Formula, Space group, Case, Method, Remark, Result, lab value
HgMgS2, P4/mmm, -, PBEsol, -, volume per atom 19 Å^3/atom, -
Ba2AuSbSe4, Pmmm, -, LAK, -, calculated E_gap 0.0 eV, -
trigonal Cd4Hg2STe5, P3m1, uniaxial strain ∥ [0001]: +2%, HSE06, -, calculated E_gap 0.2 eV, -
GaAl2PAs2, P3m1, +1% uniaxial strain along [0001], GLLB-SC, -, calculated minimum direct band gap 2.341 eV, -
HgBa2CuO4, P4/mmm, +1.5% biaxial strain in the (001) plane, PBEsol, -, volume per atom 18 Å^3/atom, -
CaPb2, P63/mmc, -3% biaxial strain in the (0001) plane, r2SCAN+SOC, -, average DOS within approximately ±0.2 eV of the Fermi level 0.359 states/eV per atom; strain energy 14.03 meV/atom; mean in-plane stress (negative in compression) -1.189 GPa, -
2H-WS2, P63/mmc, -, GFN1-xTB (tight binding), doubtful: it relaxed to a cell whose proportions differ from the given one's by over 8%; without LO-TO splitting, highest-frequency Γ mode without LO–TO splitting 450 cm-1, "highest zone-centre phonon = 438.3 cm⁻¹ (powder, 300 K, infrared reflectance)"
tetragonal KLaTi2O6, I-42m, uniaxial strain ∥ [001]: +1%, PBEsol, -, calculated E_gap 2.0 eV, -
cubic Pr3InN, Pm-3m, "biaxial ε_∥ = +1.6%, (001) plane", PBEsol, -, calculated E_gap 0.0 eV, -
CsCl-type TaMo, -, "biaxial ε_∥ = +1%, (111) plane", SevenNet-l3i5 (machine-learned potential), without LO-TO splitting, highest-frequency Γ mode without LO–TO splitting 163 cm-1, -
cubic Cs2AgInBr6, -, -, PBE+D3, -, calculated E_gap 0.2 eV, "optical gap = 2.36 eV (powder, diffuse reflectance)"
HfNBr, -, two-dimensional crystal, HSE06@PBE, -, ionization energy 6.9 eV, -
Co2Ni6Si3Ge, P3m1, -, PET-OMat-S (machine-learned potential), -, formation enthalpy -0.4 eV/atom, -
rock-salt PbTe, Fm-3m, -, PET-OMat-S (machine-learned potential), -, bulk modulus B_0 37 GPa, "bulk modulus = 42.6 GPa (single crystal, 200 K, from single-crystal elastic constants)"
SiO2, C2, -0.75% biaxial strain in the (001) plane, PBE, -, strain energy 0.845 meV/atom; mean in-plane stress (negative in compression) -0.858 GPa, -
akimotoite (MgSiO3), R-3, +2% uniaxial strain along [0001], PET-OMat-S (machine-learned potential), -, strain energy 3.524 meV/atom; σ_uniaxial (tensile > 0) 6.113 GPa, -